Computed values

ordered Sn0.5Ge0.5O2 [No. 65], (100) face, 9.7 Å film by PET-OMat-S+D3(BJ) (machine-learned potential) → surface energy per unit area 1.37 J m-2
Al4Ni3Ag [No. 166] by SevenNet-0 (machine-learned potential) → ΔE_f -0.29 eV atom⁻¹
Zr2Ni2In [P4/mbm], (100) surface, 3.6 Å film by GGA-PBEsol → average nearest-neighbour interatomic distance 2.516 Å, height difference between the highest and lowest nuclei in the film 1.986 Å, separation of the closest pair of atoms 2.471 Å
Cs4Au7Sn2 [R-3m] by LAK (remark: doubtful: it includes the strain energy of another functional's geometry) → ΔE_f -0.49 eV atom⁻¹
IrPt3 [No. 123], (110) face, 5.9 Å film by GGA-PBE → surface energy per unit area 2.03 J m-2
PtIn2 [Fm-3m], Au substituting for Pt, 1 in 8 by r²SCAN → substitution energy 0.80 eV
vacancy-ordered double perovskite Rb2TeCl6 [Fm-3m], (111) surface, 6.1 Å film by HSE06@PBE → theoretical band gap 3.58 eV; vs experiment: bulk Rb2TeCl6 (Fm-3m): optical gap = 2.38 eV (300 K, diffuse reflectance)
Pt3Se2S4, sheet by PW91 → electron affinity χ 4.56 eV